Crystal; Symmetry; experiment; Theory; Remark; Heat of formation [eV atom⁻¹]
orthorhombic IrCoNi₂Al₄; Fmmm, orthorhombic; -; DFT-LDA; doubtful: it includes the strain energy of another functional's geometry; -0.75
tetragonal rubidium calcium chloride; P4/mbm, tetragonal; -; BEEF-vdW; doubtful: it includes the strain energy of another functional's geometry; -2.45
orthorhombic TaW₂Pb; Ama2, orthorhombic; -; SevenNet-0 (machine-learned potential); doubtful: it relaxed to a cell whose proportions differ from the given one's by over 8%; 0.47
tetragonal SrAuBi; I4₁md, tetragonal; -; r²SCAN+SOC; doubtful: it includes the strain energy of another functional's geometry; -0.74
tetragonal FeV₂Si₂; P4/mbm, tetragonal; -; r²SCAN+rVV10; -; -0.40
D022 TaPd3; I4/mmm; formation enthalpy -144.4 kJ/mol (direct synthesis calorimetry at 1473 K); r²SCAN+SOC; -; -0.49
hexagonal Mo₃VSe₈; P6̄m2, hexagonal; -; DFT-LDA; doubtful: it includes the strain energy of another functional's geometry; -0.72
BeHgSn2As4; I-4; -; PET-MAD-S 1.6 (machine-learned potential); -; -0.14
Fe3Se4; P63/m; Fe3Se4 (C2/m): formation enthalpy -235 kJ/mol (give or take 0.044, at 298 K); DFT (PBEsol); -; -0.23
rhombohedral Ta₅Al₂C₃; R3̄m, rhombohedral; -; DFT (PBEsol); -; -0.61
Ba3Sc2O7; I4/mmm; -; AM05; doubtful: it includes the strain energy of another functional's geometry; -2.74
rhombohedral TbAgS₂; R3̄m, rhombohedral; -; DFT (r2SCAN); -; -1.47